First-principles data

We ran LC-ωPBE on Ge6SSeTe4 (space group No. 156) and found that its computed band gap is 3.8 eV. When YNi4Sn (space group No. 65) is calculated with HSE06, the bulk modulus K is 140 GPa. When ordered Mg0.75Hg0.25O (space group No. 47) is calculated with BLYP+D3, the electron effective mass m* is 0.23 mₑ. We ran r²SCAN on Ca2Ti2SnO8 (space group No. 12) and found that its formation energy per atom is -3.0 eV per atom. We ran MACE-MPA-0 (machine-learned potential) on CaNi2Si2N (space group No. 139) and found that its formation energy per atom is -0.8 eV per atom. We ran rigid-ion Morse (force field) on Mg4Zn3O7 (space group No. 139) (-3% biaxial strain in the (001) plane) and found that its V/N is 9 Å3/atom. Experimentally, InAs (wurtzite, P63mc) has a band gap of 0.44 eV (nanostructure, 300 K, polarized photocurrent spectroscopy). We ran HSE06 on 2H-indium arsenide (+2% uniaxial strain along [11-20], other dimensions held) and found that its computed minimum direct energy gap is 0.300 eV, its strain energy per atom is 3.535 meV atom⁻¹ and its uniaxial stress (+ tensile, − compressive) is 2.108 GPa. We ran HSE06 on Ti2N (space group P-3m1) (on the lattice of Hf2N) and found that its frequency of the lowest Γ-point optical mode (negative values denote imaginary frequencies) is 191.3 1/cm. In the lab, unstrained ZnS (F-43m) shows a highest zone-centre phonon of 277.5 cm⁻¹ (16 K, Raman scattering). When 8H-zinc sulfide (space group No. 186) (-3.6% biaxial strain in the (10-10) plane) is calculated with r²SCAN (remark: without LO-TO splitting), the highest phonon wavenumber at q = 0 (without LO–TO splitting) is 364 1/cm. We ran PET-OMat-S+D3(BJ) (machine-learned potential) on NaInBr4 (space group No. 82) and found that its formation energy per atom is -1.3 eV per atom. When GeS2 (space group I-42d) (+1.5% biaxial strain in the (001) plane) is calculated with LDA (remark: doubtful: it relaxed to a cell whose proportions differ from the given one's by over 8%), the computed minimum direct energy gap is 2.679 eV. We ran rMS-RPBEl on full-Heusler VNi2Sn and found that its formation energy per atom is -0.2 eV per atom. When SrAg2Se2 (space group No. 139) is calculated with N12, the computed minimum direct energy gap is 0.575 eV. When MgCdPd3Si (space group No. 160) is calculated with HSE06, the DOS within ~0.4 eV of EF is 0.213 states/eV per atom. When zinc-blende Si0.5Ge0.5 (space group No. 216) (+4.5% shear strain between [001] and [110]) is calculated with HSE03, the computed minimum direct energy gap is 1.953 eV. When LiCd2AlO4 (space group No. 121) is calculated with TASK, the electron effective mass m* is 0.37 mₑ. We ran GGA-PBEsol on CaCu2GaAl (space group No. 119) and found that its V/N is 17 Å3/atom. When ScZr2Al (space group No. 119) is calculated with optPBE-vdW, the DOS within ~0.2 eV of EF is 0.797 states/eV per atom, the average vF is 2.416 10⁵ m/s, the orientationally averaged unscreened plasma frequency is 2.505 eV, the ab-plane unscreened plasma frequency is 2.471 eV, the unscreened plasma frequency along c is 2.572 eV and the product of resistivity and electron mean free path, averaged over directions is 23.19 10⁻¹⁶ Ω m². We ran GGA-PBEsol on TiCrRu5Ir (space group No. 38) (at 12 GPa) and found that its DOS within ~0.2 eV of EF is 0.981 states/eV per atom. We ran r²SCAN on Pd4Mg3Al (space group I4/mmm) and found that its intrinsic resistivity at 300 K is 6 μΩ cm. When TiAgSn (space group No. 216) is calculated with LDA (remark: not the ground state), the net magnetization is 0.1 μ_B/atom. We ran HSE06 on WMoPt2 (space group P4/mmm) (remark: doubtful: it includes the strain energy of another functional's geometry) and found that its E − E(Pmm2) is 90.44 meV atom⁻¹. When Tl2CdZnF6 (space group No. 123) is calculated with optB88-vdW, the formation energy per atom is -2.4 eV per atom. We ran MVS on Zr3GeO8 (space group No. 215) and found that its electron effective mass m* is 2.35 mₑ. We ran PET-MAD-S 1.6 (machine-learned potential) on In2S2Te (space group No. 109) and found that its elastic stiffness c44 is 13.14 GPa, its Poisson's ratio (Hill) is 0.236, its longitudinal wave velocity of the polycrystalline aggregate is 2.825 km s⁻¹, its polycrystalline transverse sound velocity is 1.661 km s⁻¹ and its θD from the mean sound velocity is 173.1 K. We ran r²SCAN on Sc2HfAlN (space group No. 123) (on the lattice of Sc2TiAlN) and found that its DOS within ~0.2 eV of EF is 0.496 states/eV per atom, its orientationally averaged unscreened plasma frequency is 4.299 eV, its ab-plane unscreened plasma frequency is 4.450 eV, its unscreened plasma frequency along c is 3.978 eV, its product of resistivity and electron mean free path, averaged over directions is 12.83 10⁻¹⁶ Ω m² and its basal-plane resistivity scaling figure of merit (ρ0λ) is 12.09 10⁻¹⁶ Ω m². We ran r²SCAN on Al3PAsSb (space group No. 156) (+0.8% biaxial strain in the (11-20) plane) and found that its frequency of the lowest Γ-point optical mode (negative values denote imaginary frequencies) is 59.70 1/cm, its direction-averaged lattice contribution to the thermal conductivity at 300 K is 36.52 W/(m·K), its κ_lat ⊥ c at 300 K is 42.46 W/(m·K), its κph ∥ c at 300 K is 24.66 W/(m·K) and its isotropic average of the lattice thermal conductivity tensor at 300 K in the absence of isotopic disorder is 37.24 W/(m·K). We ran r²SCAN on Ti2NSb (space group No. 194) and found that its phonon-limited basal-plane resistivity at 300 K is 19.23 μΩ cm, its phonon contribution to the c-axis resistivity at 300 K is 22.14 μΩ cm, its electron-phonon interaction constant lambda is 0.406 and its average distance an electron travels between collisions at 300 K is 6.647 nm. When BiSbSTeSe (space group No. 8) (-1% biaxial strain in the (100) plane) is calculated with vdW-DF, the V/N is 33 Å3/atom. We ran GGA-PBEsol on In4NAs3 (space group R3m) (-2.4% biaxial strain in the (0001) plane) and found that its frequency of the lowest Γ-point optical mode (negative values denote imaginary frequencies) is 30.93 1/cm. We ran r²SCAN on V2AlZn5 (space group No. 21) and found that its net magnetization is 0.6 μ_B/atom. When In4Ga3P3As4 (space group No. 160) (+1.5% uniaxial strain along [0001]) is calculated with PET-OMat-S (machine-learned potential), the strain energy per atom is 1.877 meV atom⁻¹ and the uniaxial stress (+ tensile, − compressive) is 1.555 GPa.